optB88-vdW gives CdZnBe10O12 (No. 1) (remark: doubtful: the cell isn't fully relaxed) a cell volume per atom of 8.1 Å^3/atom. MACE-MPA-0 (machine-learned potential) predicts that gamma-MoC (P-6m2) has a cell volume per atom of 10.3 Å^3/atom. PET-OMat-S (machine-learned potential) predicts that Ga4Li4Si3Ge (No. 215) has a cell volume per atom of 17.2 Å^3/atom. PET-OMAD-S+D3(BJ) (machine-learned potential) gives rock-salt AgCl a cell volume per atom of 19.3 Å^3/atom. Experimentally, it has a volume of 21.33 Å³/atom (diffraction). DFT (PBE) predicts that PtCs2Cl3Br3 (No. 160) has a cell volume per atom of 35.5 Å^3/atom. DFT (PBEsol) predicts that Fe5PtNi4 (P4/mmm) has a cell volume per atom of 11.4 Å^3/atom. PW91 gives cubic diamond (C) a cell volume per atom of 5.7 Å^3/atom. Measurements on it find a volume of 5.67 Å³/atom (diffraction). Stillinger-Weber (force field) gives Cd4Te3S (No. 215) a cell volume per atom of 31.5 Å^3/atom. DFT (PBEsol) gives SnCdO3 (No. 62) a cell volume per atom of 12.1 Å^3/atom. PET-OMAD-S (machine-learned potential) gives Ga2Al2ScYN6 (No. 25) a cell volume per atom of 10.3 Å^3/atom. PET-OMAD-S (machine-learned potential) predicts that Zn2CdMgO4 (No. 38) has a cell volume per atom of 13.4 Å^3/atom. r²SCAN+D3(BJ) predicts that zinc-blende ZnSe (No. 216) has a cell volume per atom of 22.2 Å^3/atom. In the lab, it shows a volume of 22.55 Å³/atom (diffraction). MACE-MPA-0 (machine-learned potential) gives willemite-II Si3N4 (No. 220) a cell volume per atom of 9.8 Å^3/atom. When Si3N4 (P63/m) is measured, the volume is 10.39 Å³/atom (150 K, diffraction). DFT (PBEsol) gives W2TiHfO8 (No. 1) a cell volume per atom of 10.4 Å^3/atom. CHGNet 0.3.0+D3(BJ) (machine-learned potential) gives Zn2SSe (No. 160) a cell volume per atom of 21.1 Å^3/atom. AM05 predicts that Ga3AlO6 (R3) has a cell volume per atom of 9.5 Å^3/atom.